Simulation summary

C6H2Cl2O4 [P2_1/c, no. 14], at 1.5 GPa; rVV10; volume 11.3 Å³ per atom; vs measured: C6H2Cl2O4 (P21/c) at ambient pressure: volume = 12.31 Å³/atom (100 K, diffraction)
Zr3W2 [I4/mmm, no. 139]; DFT (PBEsol); volume 19.1 Å³ per atom
Sn2As2Se5 [P-3m1], P-3m1 order with 14% unlike pairs; r2SCAN+rVV10; formation enthalpy -0.22 eV per atom
ScTaC2 [Pmmn, no. 59], -2% uniaxial strain along [100]; SevenNet-0 (machine-learned potential); volume 11.9 Å³ per atom